DFT results

PBE+U predicts that AlVO3 in #148 has a unit-cell edge length a of 4.963 angstrom and a unit cell dimension c of 13.69 angstrom.
When CrSb (NiAs type, P63/mmc) at ambient pressure is measured, a = 4.108, c = 5.44 Å. When CrSb (hexagonal, P63/mmc) at ambient pressure is measured, the density is 7.11 g/cm³ (298 K). DFT-LDA predicts that NiAs-type CrSb in #194 (pressurized to 5 GPa) has a unit-cell edge length a of 3.838 angstrom, a unit cell dimension c of 5.547 angstrom, a D_calc of 8.152 g/cc, a mean NN distance of 2.614 angstrom, a min. Sb–1NN distance of 2.614 angstrom and a d_max from Sb to its first coordination shell of 2.614 angstrom.
PBE+U gives KFeAs3O9 in R3 a unit-cell edge length a of 10.85 angstrom and a unit cell dimension c of 7.471 angstrom.
PBE+U gives Ga3RuGd2 in #194 a unit-cell edge length a of 5.540 angstrom and a unit cell dimension c of 8.758 angstrom.
DFT (PBE) gives Sn2Cu3Ni3 in #166 (pressurized to 15 GPa) a unit-cell edge length a of 4.148 angstrom, a unit cell dimension c of 20.33 angstrom, a D_calc of 9.931 g/cc, a mean NN distance of 2.494 angstrom, a min. Cu–1NN distance of 2.458 angstrom and a d_max from Cu to its first coordination shell of 2.911 angstrom.
DFT (PBE) predicts that a sheet of GeBiSbTe4 (uniaxially strained in-plane by +1%, normal to a shortest lattice vector) has a unit-cell edge length a of 4.315 angstrom, a lattice constant b of 7.580 angstrom, a mean NN distance of 3.010 angstrom, an out-of-plane distance between the outermost atoms of 10.95 angstrom, a min. Te–1NN distance of 2.977 angstrom and a d_max from Te to its first coordination shell of 3.263 angstrom.
DFT (PBEsol) predicts that Pt2AuAg in P2/m (-0.75% biaxial strain in the (001) plane) has a unit-cell edge length a of 4.797 angstrom, a lattice constant b of 2.764 angstrom, a unit cell dimension c of 4.984 angstrom, a D_calc of 18.47 g/cc, a mean NN distance of 2.764 angstrom and a min. Au–1NN distance of 2.764 angstrom.
DFT (PBE) predicts that PtPdGeSi in #6 has a unit-cell edge length a of 5.718 angstrom, a lattice constant b of 3.639 angstrom, a unit cell dimension c of 6.152 angstrom, a D_calc of 10.44 g/cc, a mean NN distance of 2.462 angstrom and a β (conventional cell) of 90.49 deg.
DFT (r2SCAN) predicts that ZrTi2CN2 in #139 (-1.5% (110) biaxial strain) has a unit-cell edge length a of 3.137 angstrom, a unit cell dimension c of 12.86 angstrom, a D_calc of 5.955 g/cc, a mean NN distance of 2.088 angstrom, a min. Zr–1NN distance of 2.193 angstrom and a d_max from Zr to its first coordination shell of 2.243 angstrom.
DFT (PBEsol) predicts that Zn2Hg3SeTe4 in #160 (-0.5% (0001) biaxial strain) has a unit-cell edge length a of 4.397 angstrom, a unit cell dimension c of 54.60 angstrom, a D_calc of 7.203 g/cc, a mean NN distance of 2.671 angstrom, a min. Te–1NN distance of 2.618 angstrom and a d_max from Te to its first coordination shell of 2.786 angstrom.
DFT (PBEsol) predicts that AlIn2ScO6 in #146 (uniaxially strained by +1% along [1-100]) has a unit-cell edge length a of 5.310 angstrom, a unit cell dimension c of 13.95 angstrom, a D_calc of 5.856 g/cc, a mean NN distance of 1.986 angstrom, a min. In–1NN distance of 2.111 angstrom and a d_max from In to its first coordination shell of 2.303 angstrom.
DFT (PBEsol) gives Ni2ZrHfSi4 in #6 a unit-cell edge length a of 5.149 angstrom, a lattice constant b of 3.844 angstrom, a unit cell dimension c of 5.625 angstrom, a D_calc of 7.450 g/cc, a mean NN distance of 2.440 angstrom and a β (conventional cell) of 90.05 deg.
DFT (PBEsol) gives Zn4CdMgO6 in #156 a unit-cell edge length a of 3.287 angstrom, a unit cell dimension c of 16.06 angstrom, a D_calc of 5.463 g/cc and a mean NN distance of 1.985 angstrom.
DFT (PBEsol) predicts that Ca4CI4 in I4/mmm has a unit-cell edge length a of 5.334 angstrom, a unit cell dimension c of 17.95 angstrom, a D_calc of 4.421 g/cc and a mean NN distance of 2.899 angstrom.
Experimentally, WO3 (P4/ncc) has a = 5.288, c = 7.863 Å (diffraction). Experimentally, WO3 (α) has a density of 7.29 g/cm³ (theoretical (fully dense) density). DFT (PBEsol) gives tetragonal WO3 in #130 a unit-cell edge length a of 5.272 angstrom, a unit cell dimension c of 7.833 angstrom, a D_calc of 7.073 g/cc, a mean NN distance of 1.837 angstrom and a shortest distance between tungsten and a neighbouring atom of 1.772 angstrom.
In experiments on Co3O4 (Fd-3m), a = 8.09 Å (H1_1 (spinel type), diffraction) and the density is 6.07 g/cm³ (cubic, 298 K). DFT (PBEsol) predicts that Co3O4 in #227 has a unit-cell edge length a of 7.975 angstrom, a D_calc of 6.307 g/cc and a mean NN distance of 1.898 angstrom.